DFT results

TPSS gives rock-salt HfN (Fm-3m) a density of states within about 0.2 eV of the Fermi level of 0.306 states/eV per atom, a mean Fermi velocity of 10.85 10⁵ m/s, a shear modulus (Hill average) of 159.2 GPa, a Young's modulus (Hill average) of 401.7 GPa, an elastic constant C11 of 621.2 GPa and an elastic constant C12 of 110.1 GPa. Measurements on it find a shear modulus of 202 GPa (cubic), a Young's modulus of 420 GPa (ceramic, 298 K, stoichiometric, porosity unknown), a C11 of 679 GPa (295 K, neutron scattering) and a C12 of 119 GPa (295 K, neutron scattering). SevenNet-0 (machine-learned potential) gives Ru6Ir (P-3m1) a shear modulus (Hill average) of 27.95 GPa, a Young's modulus (Hill average) of 81.26 GPa, an elastic constant C11 of 317.7 GPa, an elastic constant C12 of 284.5 GPa, an elastic constant C13 of 269.0 GPa and an elastic constant C33 of 375.2 GPa. rVV10 gives orthorhombic B2 N3 Sc1 (Fmm2, orthorhombic) (constrained to the AlB2N3 lattice) a theoretical smallest direct gap of 1.718 eV. PET-OMAD-S (machine-learned potential) predicts that orthorhombic C1 N2 Nb1 Ti2 (Amm2, orthorhombic) (+0.5% biaxial strain parallel to (100)) has an energy relative to the unstrained cell of 0.984 meV/atom and a mean in-plane stress, positive in tension of 3.067 GPa. DFT (PBEsol) predicts that Cd2HgF6 (P-3m1) (+3% biaxial strain in the (0001) plane, other dimensions held) has a mean electron effective mass of 0.37 electron masses. DFT (PBE) predicts that Co (Im-3m) has a net magnetic moment of 1.72 μB per atom. Experiment gives it a saturation moment per atom of 1.41 μB (bcc). DFT (PBEsol) predicts that YAlO3 (R-3c) (started as R-3c) has a lattice constant a of 5.265 Å, a lattice constant c of 12.61 Å, a density of 5.394 g/cm³, a mean distance to the nearest neighbour of 1.959 Å and a shortest distance from Al to another atom of 1.893 Å. Measurements on YAlO3 (orthorhombic perovskite, Pnma) find a density of 5.35 g/cm³. PET-OMAD-S+D3(BJ) (machine-learned potential) gives low quartz (SiO2) a volume of 12.3 Å³ per atom. In the lab, it shows a volume of 12.58 Å³/atom (diffraction).